Within DFT-PBEsol, the (10-10) surface of ZrVC2 in R-3m (5.4 Å film) is found to have a theoretical VBM–CBM gap of 0.00 eV.

the (010) AuCu₃Sn₄ surface in #12 (10.7 Å thin film) was studied in DFT (LDA), where its theoretical VBM–CBM gap equals 0.00 eV.

Within DFT (LDA), a 2D sheet of YCl in #166 (layer count 2) is found to have a theoretical VBM–CBM gap of 0.00 eV.

The (11-20) surface of Ga3AlN4 in P3m1 (8.0 Å film) was studied in HSE06@PBE, where its theoretical VBM–CBM gap equals 3.02 eV. In the lab, Ga3AlN4 (alloy, P63mc) shows a band gap of 3.95 eV (film, 106 nm, 300 K, spectroscopic ellipsometry).

Within DFT-r2SCAN, CdTe is found to have a theoretical VBM–CBM gap of 1.24 eV. In experiments on it, the band gap is 1.44 eV (cubic, direct).

Within HSE06@PBE, LaLuO₃ in #11 is found to have a theoretical VBM–CBM gap of 5.89 eV. Measurements on LaLuO3 (perovskite, Pnma) find an optical gap of 5.6 eV.

Within DFT-PBEsol, the (001) surface of WMo2 in Fmmm (13.3 Å film) is found to have a theoretical VBM–CBM gap of 0.00 eV.

The (10-10) surface of wurtzite GaP in P63mc (13.4 Å film) was studied in HSE06@PBE, where its theoretical VBM–CBM gap equals 2.07 eV. Measurements on GaP (P63mc) find a band gap of 2.19 eV (nanostructure, film, 10 K, photoluminescence excitation).

Within DFT-PBEsol, a 2D sheet of ZrSnTe₄ is found to have a theoretical VBM–CBM gap of 0.00 eV.

The (11-20) surface of layered LiCoO2 in R-3m (5.6 Å film) was studied in DFT-PBEsol, where its theoretical VBM–CBM gap equals 0.00 eV.

Within DFT-HSE06, InGaZnO4 in R3m is found to have a theoretical VBM–CBM gap of 2.96 eV. When InGaZnO4 (phase not stated) is measured, the band gap is 3.4 eV.

Within r2SCAN+D4, the (11-20) wurtzite MgTe surface (6.9 Å thin film) is found to have a theoretical VBM–CBM gap of 3.28 eV. In the lab, bulk MgTe (β, wurtzite, P63mc) shows a band gap of 3.49 eV (direct).

the (10-10) Ga₅AlN₆ surface in #157 (4.8 Å thin film) was studied in HSE06@PBE, where its theoretical VBM–CBM gap equals 2.66 eV.

Within PBE0@PBE, the (010) GaAl₃As₃Sb surface in #8 (8.1 Å thin film) is found to have a theoretical VBM–CBM gap of 2.20 eV.

A film, in (0001) orientation, of AuAg₃ (t ≈ 9 Å, outermost Ag atoms replaced with Pd) was studied in DFT-PBEsol, where its theoretical VBM–CBM gap equals 0.00 eV.

the (100) ordered Al₀.₅Ga₀.₅As surface in #115 (10.2 Å thin film) was studied in HSE06@PBE, where its theoretical VBM–CBM gap equals 1.42 eV.

Nb₂W₅ in #12 was studied in DFT-r2SCAN, where its theoretical VBM–CBM gap equals 0.00 eV.

Within revPBE, the (001) surface of galena (PbS) (17.7 Å thin film) is found to have a theoretical VBM–CBM gap of 0.99 eV. In experiments on bulk PbS (NaCl type, Fm-3m), the band gap is 0.42 eV (300 K, direct).

Within HSE06@PBE, In₄AlAs₂P₂Sb in #5 is found to have a theoretical VBM–CBM gap of 1.04 eV.

The (001) surface of Ag in Fm-3m (16.2 Å film) was studied in DFT-PBEsol, where its theoretical VBM–CBM gap equals 0.00 eV. In the lab, bulk Ag (Fm-3m) shows a band gap of 0 eV (a metal, no gap).

A film, in (111) orientation, of Rb₂S (t ≈ 9 Å, outermost Rb atoms replaced with Na) was studied in HSE06@PBE, where its theoretical VBM–CBM gap equals 2.52 eV.

Within PBE+D3(BJ), rock-salt ZnO in Fm-3m is found to have a theoretical VBM–CBM gap of 0.72 eV. When ZnO (P63mc) is measured, the band gap is 3.2 eV (bulk).

Within DFT-PBE, the (110) B2 W₀.₅Mo₀.₅ surface in #221 (13.5 Å thin film) is found to have a theoretical VBM–CBM gap of 0.00 eV.

the (110) LiF surface (10.1 Å thin film) was studied in rSCAN, where its theoretical VBM–CBM gap equals 6.86 eV. In the lab, bulk LiF (Fm-3m) shows a band gap of 14.4 eV.